{"compound": "AgIn3Sb2Te2", "space_group": "P-4m2", "system": "+3% biaxial strain in the (001) plane, other dimensions held", "method": "BLYP", "total energy per atom referenced to zero strain [meV/atom]": 12.89, "average in-plane normal stress (+ tensile, − compressive) [GPa]": 1.686}
{"compound": "AgCuHgSnS4", "space_group": "I-4", "method": "PET-OMat-S (machine-learned potential)", "V/N [Å³ per atom]": 23.5}
{"compound": "NaMgSb", "space_group": "P4/nmm", "method": "PET-OMat-S (machine-learned potential)", "V/N [Å³ per atom]": 28.0, "measured": "volume 27.57 Å³/atom (diffraction)"}
{"compound": "Mn4Fe2AlPb", "space_group": "I4/mmm", "method": "WC", "total magnetic moment per atom [μ_B/atom]": 1.53}
{"compound": "Zr4C2SbTe", "space_group": "P-6m2", "method": "PBEsol", "ρ(300 K) [uOhm cm]": 26.3}
{"compound": "Mg2Y3Sn", "space_group": "P-3m1", "method": "HSE06", "wavenumber of the lowest-lying optical phonon at the Brillouin zone centre (negative if imaginary) [cm^-1]": 79.49}
{"compound": "InGa2AlP4", "space_group": "Pm", "method": "r2SCAN", "a-axis length [Å]": 6.824, "unit cell dimension b [Å]": 3.937, "cell length c [Å]": 6.837, "calculated density [g/cm³]": 3.884, "average nearest-neighbor distance [Å]": 2.385, "interaxial angle β in the conventional cell [deg]": 109.4}
{"compound": "Ir3PtSn8", "space_group": "Pm-3m", "method": "r2SCAN", "calculated energy gap [eV]": 0.00}
{"compound": "Ag2Ga3Al3", "space_group": "R32", "method": "PBEsol", "V/N [Å³ per atom]": 16.8}
{"compound": "TiHf4AlC2", "space_group": "P-6m2", "method": "MACE-MPA-0 (machine-learned potential)", "stiffness matrix element C44 [GPa]": 59.39, "ν_H": 0.274, "polycrystalline longitudinal sound velocity [km s⁻¹]": 4.927, "polycrystalline shear wave velocity [km s⁻¹]": 2.750, "θ_D from elastic constants [K]": 356.4}
{"compound": "In2GaAlP4", "space_group": "R3m", "method": "BLYP", "remark": "doubtful: it includes the strain energy of another functional's geometry", "formation enthalpy [eV/atom]": -0.42}
{"compound": "In5PAs4", "space_group": "I-4m2", "system": "(001) plane strained biaxially by +1.2%", "method": "TPSSh", "calculated minimum direct energy gap [eV]": 0.181}